DFT results

RhO2 (rhodium(IV) oxide) (space group #136) | PBEsol | ΔHf -0.90 eV per atom [expt.: formation enthalpy = -244.9 kJ/mol (powder, 298.15 K, solid-state EMF cell)]